We ran DFT (PBEsol) on Al2S2IBr (Cm) and found that its calculated minimum direct band gap is 1.760 eV.
We ran DFT (PBEsol) on CsBiIn2Br6 (R3) (remark: without LO-TO splitting) and found that its top zone-centre optical mode is 144 1/cm.
We ran MACE-MPA-0 (machine-learned potential) on CoIn4 (I4/mmm) and found that its formation energy per atom is 0.06 eV atom⁻¹.
When BaMgOS (P63mc) (fixed BaCdOS cell) is calculated with r2SCAN meta-GGA, the wavenumber of the lowest-lying optical phonon at the Brillouin zone centre (negative if imaginary) is 45.39 1/cm, the ⟨ε∞⟩ is 3.724, the directionally averaged long-wavelength refractive index is 1.930 and the ne − no is -0.083.
We ran HSE06 hybrid DFT on BaS3 (barium trisulfide) (P-421m) and found that its calculated bandgap energy is 2.53 eV. When BaS3 (P-421m) is measured, the band gap is 2.51 eV (nanostructure, diffuse reflectance).
We ran r²SCAN+D3(BJ) on 3R-niobium disulfide (R3m) (remark: without LO-TO splitting) and found that its top zone-centre optical mode is 393 1/cm. In experiments on it, the highest zone-centre phonon is 450 cm⁻¹ (3-layer polytype, Raman spectroscopy).
When V2Ni (P-3m1) is calculated with PET-OMat-S (machine-learned potential), the formation energy per atom is -0.03 eV atom⁻¹.
We ran HSEsol+SOC on Al4BAs3Sb2 (Cm) (fixed Ga4BAs3Sb2 cell) and found that its calculated minimum direct band gap is 1.260 eV.